Within r²SCAN, TaMo₈ (space group I4/mmm) (pressurized to 3 GPa) is found to have a lattice constant a of 9.463 Å, a lattice constant c of 3.154 Å, a density of 11.15 g/cm³, a mean distance to the nearest neighbour of 2.708 Å, a shortest distance from Ta to its first shell of neighbours of 2.756 Å and a longest distance from Ta to its first shell of neighbours of 2.756 Å.

Within r²SCAN, Au₃InSb (space group P-6m2) is found to have an energy of formation of 0.05 eV per atom.

Within SevenNet-0 (machine-learned potential), MnP-type platinum monogermanide (biaxially strained by -1.5% in the (100) plane) is found to have a volume of 16.8 Å³ per atom. In experiments on unstrained PtGe (Pnma), the volume is 16.08 Å³/atom (diffraction).

NbVCo₂Sb₂ (space group P-4m2) was studied in r²SCAN, where its density equals 8.178 g/cm³, its mean distance to the nearest neighbour equals 2.542 Å, its lattice constant a equals 4.169 Å, its lattice constant c equals 5.902 Å and its mean distance from the Nb site to its 4 nearest neighbours equals 2.517 Å.

RuRh4Al5 (space group P4/mmm) (on the lattice of RuCo4Al5) was studied in optB88-vdW, where its density of states within about 0.2 eV of the Fermi level equals 0.202 states/eV per atom.

Within r²SCAN, FeGaGe (space group F-43m) (remark: doubtful: a missing or small moment may come from starting with too little spin, or none) is found to have a volume of 14.7 Å³ per atom.

Within r²SCAN, RuRh₃Ga₄ (space group P4/mmm) is found to have a density of 10.59 g/cm³, a mean distance to the nearest neighbour of 2.576 Å, a lattice constant a of 3.005 Å, a lattice constant c of 11.96 Å and a mean distance from the Ga site to its first shell of neighbours of 2.704 Å.

MgRuSn (space group Pmmm) was studied in SCAN, where its energy of formation equals -0.21 eV per atom.

Sc2TeSe (space group P63/mmc) was studied in HSE06, where its density of states within about 0.2 eV of the Fermi level equals 0.274 states/eV per atom.

Within r²SCAN, Na₂LiCe₃S₆ (space group C2/m) is found to have a net moment of 0.25 μB per atom.

YCuNiB₂C (space group I-4m2) was studied in SevenNet-l3i5 (machine-learned potential) (remark: without LO-TO splitting), where its top optical phonon equals 1277 cm⁻¹.

CoCu5 (space group P4/mmm) (+1.5% uniaxial strain along [001]) was studied in PBEsol, where its lowest optical phonon at the zone centre (negative if imaginary) equals 88.22 cm⁻¹.